LDA predicts that Cu substituting for Mo in MoAl5 (P6322) (1 in 8) (remark: doubtful: it includes the strain energy of another functional's geometry) has a substitution energy of 2.05 eV. PBEsol predicts that a (11-20) slab of B₄P₂AsSb (R3m, #160) (8.4 Å film) has an ionization potential (IP) of 5.08 eV. BLYP predicts that Hf₃Zr₃CoSb₂ (P-62m, #189) (remark: doubtful: it includes the strain energy of another functional's geometry) has an E_f of -0.47 eV atom⁻¹. r2SCAN predicts that a (11-20) slab of Ag₂GaAl₄ (R-3m, #166) (4.5 Å film) has a mean nearest-neighbour distance of 2.703 Å, a slab thickness between the outermost nuclei of 3.047 Å and a minimum atomic pair distance r_min of 2.682 Å. HISS gives strontium-site sodium in Sr₂NiTaO₆ (I4/m, #87) (1 in 8) a total spin magnetic moment of the cell of 3 μB and a maximum site-projected spin moment of 0.847 μB. HSE06 gives a (100)-cut slab of Mg₆AuGa (about 7 Å thick ({110} on the underlying tetragonal axes), with Cd for the outermost Mg) a density of electronic states g(E) within roughly 0.2 eV on either side of the Fermi level of 0.269 states/eV per atom. HSE06 predicts that a (001) film of Pt2NiCu3 (about 11 Å thick (on the ordered crystal's own axes)) has a work function of 5.31 eV. PET-MAD-S 1.6 (machine-learned potential) gives La₃Y₃P₂S₄ (Cm, #8) a G_VRH of 45.31 GPa, an E_VRH of 113.5 GPa, a max. Γ phonon freq. (computed cell) of 287.9 cm-1, an Y₃PS₂–La₃PS₂ mixing energy (C2/m endmembers as reference) of 26.53 meV/atom, a Hill-averaged Poisson ratio of 0.252 and a speed of sound (longitudinal, polycrystalline) of 5.213 km/s. PET-OMat-S (machine-learned potential) predicts that a neutral lanthanum vacancy (next to 5 As and 1 Bi) in La₅As₄Bi (I4/mmm, #139) (30-atom cell, from the pure elements) has an E_f of 4.94 eV. OFR2 gives LiLa₂NbO₆ (P2₁/c, #14) a computed band gap E_g of 3.61 eV. r2SCAN+rVV10 predicts that chromium-site cobalt in MgMnCr₄Se₈ (I-4m2, #119) (1 in 8) has a total spin magnetic moment of the cell of 33 μB and a maximum site-projected spin moment of 4.338 μB. optB88-vdW predicts that YFe₂Ge₂ (I4/mmm, #139) has a total magnetic moment per atom of 0.21 μB/atom. r2SCAN gives a (1 0 1) slab of Y₅PtAu₄ (P4/mmm, #123) (3.5 Å film) a computed band gap E_g of 0.00 eV. optPBE-vdW gives a (1 0 0) slab of Pu₂Ni₂Sn (P4/mbm, #127) (3.5 Å film) (remark: not the ground state; doubtful: it includes the strain energy of another functional's geometry) a surface formation energy of 1.34 J m-2. PBEsol predicts that gallium-site tin in MAX-phase Ta₂GaC (1 in 8) has a density of electronic states g(E) within roughly 0.4 eV on either side of the Fermi level of 0.366 states/eV per atom. LDA predicts that a (1 0 0) slab of Y₂Ni₂Cu₃ (C2/m, #12) (8.8 Å film) has a work function of 3.34 eV. PBEsol predicts that the (010) surface of MgAuBiTe3 (P21/m) (8.8 Å film) has a surface formation energy of 0.20 J m-2. r2SCAN predicts that a (11-20) slab of Mg₄Pd₂GaAl (P-6m2, #187) (6.6 Å film) has a work function of 4.06 eV. r2SCAN gives scandium-site hafnium (next to 4 Au and 4 Cu) in Sc₃Au₂Cu (P-3m1, #164) (5.56% Hf) a density of electronic states g(E) within roughly 0.4 eV on either side of the Fermi level of 0.693 states/eV per atom. PBEsol predicts that a (1 0 0) slab of CaZn₂GaAl (Imm2, #44) (8.1 Å film) (remark: doubtful) has a density of electronic states g(E) within roughly 0.2 eV on either side of the Fermi level of 0.391 states/eV per atom. PBEsol predicts that CoNi₄Cu₂ (C2/m, #12) has an average distance d_avg from Co to the 12 nearest atoms of 2.458 Å and an average distance d_avg from Ni to the 12 nearest atoms of 2.465 Å. HSE06 gives LiTl₂TiCl₆ (R-3, #148) a maximum site-projected spin moment of 0.878 μB. In the lab, IrBr3 (C2/m) shows a formation enthalpy of -33.1 kcal/mol, or -0.359 eV/atom (298 K). r2SCAN+rVV10 gives IrBr₃ (iridium(III) bromide) (C2/m, #12) an E_f of -0.62 eV atom⁻¹. r2SCAN gives a neutral interstitial carbon atom in Ba₂MgCu₃As₄ (P-4m2, #115) (30-atom cell, from the pure elements) an E_f of 3.60 eV. r2SCAN gives a (1 1 0) slab of K₃NbSe₂Te₂ (Fmm2, #42) (16.2 Å film) a surface formation energy of 0.20 J m-2. PBEsol gives the (110) surface of TiMnIrZn (F-43m) (8.5 Å film) a work function of 4.62 eV. HSE06 predicts that Cs4Na4Tl4Bi3Sb (R3m) has a directionally averaged hole effective mass (harmonic mean) of 0.377 m_e and a CsNaTlBi–CsNaTlSb mixing energy (R3m endmembers as reference) of 0.395 meV/atom. HISS gives a (1 0 0) slab of HfNb₄N₅ (I4/m, #87) (7.0 Å film) a computed band gap E_g of 0.00 eV. Experimentally, TiHg (P4/mmm) has a volume of 18.29 Å³/atom (diffraction). PBEsol predicts that TiHg (P4/mmm, #123) has a cell volume per atom of 17.9 Å³ per atom. r2SCAN predicts that a neutral H interstitial in ZrRh5P (P4/mmm) (28-atom cell, from the pure elements) has an E_f of -0.21 eV. HSE06 predicts that the (10-10) surface of SrIrRh2Ga4 (R-3m) (6.1 Å film) has a computed band gap E_g of 0.00 eV. r2SCAN+rVV10 gives a (1 1 0) slab of Zr₅NO₂ (C2/c, #15) (9.8 Å film) a surface formation energy of 2.03 J m-2.